- TiWS2Te2 (space group P-6m2), -1% uniaxial strain along [11-20]: hybrid DFT (HSE06) (remark: doubtful: the cells may be in different spin or electronic states, so their differences needn't come from the stated change) magnetic moment 0.02 μB per atom
- D019 Fe3Sn (space group P63/mmc), +2.4% biaxial strain in the (0001) plane: SCAN+rVV10 magnetic moment 1.99 μB per atom; vs experiment: Fe3Sn (P63/mmc): net moment 1.7 μB/atom (at 2 K, by SQUID magnetometry, on a single crystal)
- BaCo2F6 (space group P-31m, no. 162): PBEsol+U magnetic moment 0.67 μB per atom
- Ni2AuCu (space group C2/m, no. 12): DFT (r2SCAN) magnetic moment 0.31 μB per atom
- ZrMn2O6 (space group P-31m, no. 162): DFT (r2SCAN) (remark: not the ground state) magnetic moment 0.67 μB per atom
- Sr2MnO3 (space group Immm): DFT (r2SCAN) magnetic moment 0.58 μB per atom
- Pd3FeCu2 (space group P4/mmm, no. 123): HSEsol magnetic moment 0.70 μB per atom
- W3Pt6CoCu2 (space group Cmmm, no. 65): hybrid DFT (HSE06) magnetic moment 0.19 μB per atom
- La2CoNiO6 (space group R-3, no. 148), +2.4% shear deformation between [11-20] and [1-100]: DFT (r2SCAN) magnetic moment 0.30 μB per atom
- EuMnCoP2 (space group I-4m2, no. 119): MS-B86bl magnetic moment 1.36 μB per atom
- Rb2MnI4 (space group I4/mmm): DFT (PBEsol) magnetic moment 0.00 μB per atom
- CaMnC2O6 (space group R-3, no. 148): HLE17 magnetic moment 0.50 μB per atom
- CoMn8 (space group I4/mmm), on the lattice of CoNi8: HISS magnetic moment 3.60 μB per atom
- Sr3CeHg4 (space group Im-3m, no. 229): DFT (PBEsol) magnetic moment 0.14 μB per atom
- CuZn2As2O8 (space group P-1): LDA+U magnetic moment 0.08 μB per atom
- B2 NiMn (space group Pm-3m), +4.5% uniaxial strain along [111], other dimensions held: r²SCAN+SOC magnetic moment 2.42 μB per atom